DFT results

Within LDA, tetragonal Mg2ScCu (I4/mmm, tetragonal) is found to have a density of electronic states g(E) within roughly 0.2 eV on either side of the Fermi level of 0.745 states/eV per atom.

Within r2SCAN-L, A15 Ta3Pt is found to have an E_form of -0.38 eV per atom.

trigonal Zr3SeTe5 (P3m1, trigonal) (+0.8% (0001) biaxial strain) was studied in rVV10, where its average volume per atom equals 30.8 Å³/atom.

Experiment gives unstrained AgAlO2 (Pna21) a band gap of 2.8 eV (powder). 2H delafossite AgAlO2 (shear strain of +1.12% between the [11-20] and [0001] directions) was studied in GGA-PBEsol, where its calculated E_gap equals 1.53 eV.